Simulation summary

Compound & Symmetry & Theory & Atomic volume [Å^3/atom] & experimental value \\
\hline
braggite (PdPt$_{3}$S$_{4}$) & - & r²SCAN+rVV10 & 17.0 & - \\
tetragonal CsRbH$_{2}$ & P4/mmm, #123 & r²SCAN+rVV10 & 24.4 & - \\
tetragonal HfGeS & P4/nmm, #129 & r²SCAN+rVV10 & 17.2 & volume 17.25 Å³/atom (diffraction) \\
tetragonal CaMo$_{2}$P$_{2}$ & I4/mmm, #139 & GGA-PBE & 17.5 & - \\
c-Hf$_{3}$N$_{4}$ & - & r²SCAN & 10.8 & volume 10.75 Å³/atom (diffraction) \\
tetragonal Li$_{2}$Tl$_{2}$OBr$_{2}$ & I4/mmm, #139 & rev-vdW-DF2 & 22.9 & - \\
Sr3H4(BH4)2 & C2/c & r²SCAN & 10.9 & - \\
cristobalite-type BAsO$_{4}$ & - & r²SCAN & 11.4 & volume 11.26 Å³/atom (diffraction) \\